We ran DFT (LDA) on tetragonal TiAg2In4 in #123 and found that its ΔEf is -0.09 eV/atom. When Fe5MoGe2 in P-4m2 is calculated with DFT-PBEsol, the cell volume per atom is 12.1 Å³/atom. When tetragonal YMo5 in #123 is calculated with DFT-r2SCAN, the ρλ product along [001] is 19.53 10⁻¹⁶ Ω m². When orthorhombic NaLiTe in #62 is calculated with r2SCAN+SOC, the calculated band gap is 2.87 eV. When orthorhombic MgZnTe2 in #26 is calculated with CHGNet 0.3.0 (machine-learned potential), the cell volume per atom is 31.8 Å³/atom. We ran optB86b-vdW on orthorhombic LuNbO4 in #63 and found that its calculated band gap is 4.25 eV. When orthorhombic TiNb2Mo3 in #65 is calculated with DFT-PBEsol, the average DOS within approximately ±0.2 eV of the Fermi level is 1.031 states/eV per atom, the G_VRH is 54.02 GPa, the aggregate Young's modulus Y (VRH) is 149.6 GPa, the ν_VRH is 0.385, the longitudinal acoustic velocity (polycrystalline average) is 5.644 km/s and the polycrystalline shear wave velocity is 2.445 km/s. We ran DFT-r2SCAN on Pd3Cu2Ge in Cmmm (-3% uniaxial strain along [010]) and found that its lowest optical phonon frequency at Γ (imaginary shown as negative) is 87.19 cm⁻¹. We ran DFT-HSE06 on KSiH3 in P21/m and found that its calculated band gap is 2.79 eV. When Sr3TaVO8 in R3m is calculated with r2SCAN+D3(BJ)-ATM, the ΔEf is -3.19 eV/atom. We ran rVV10 on ε-InSe (shear strain of +2.25% between the [1-100] and [0001] directions) (remark: without LO-TO splitting) and found that its highest Γ-point phonon frequency is 211 cm⁻¹. Experimentally, unstrained InSe (P-6m2) has a highest zone-centre phonon of 226 cm⁻¹ (Raman scattering). We ran AIREBO (force field) on diamond (C) (under biaxial strain of +2.4% in the (110) plane, other dimensions fixed) and found that its E_strain is 25.50 meV/atom and its direction-averaged in-plane stress σip (positive for tension) is 28.34 GPa. When monoclinic RbVOBr4 in #5 is calculated with DFT-PBEsol (remark: doubtful), the electron effective mass m* is 2.51 m₀. We ran DFT-HSE06 on orthorhombic Ba4SeTe3 in #47 ((001)-plane biaxial strain: -0.8%) and found that its calculated band gap is 2.32 eV. When orthorhombic TaNbTi in #74 is calculated with MACE-MPA-0 (machine-learned potential), the cell volume per atom is 18.0 Å³/atom. We ran r2SCAN50 on cubic MgTe in #216 (shear strain of +6.75% between the [001] and [110] directions) and found that its calculated band gap is 5.24 eV. Experimentally, unstrained MgTe (F-43m) has a band gap of 3.5 eV (quoted in the Experimental column of Table 1).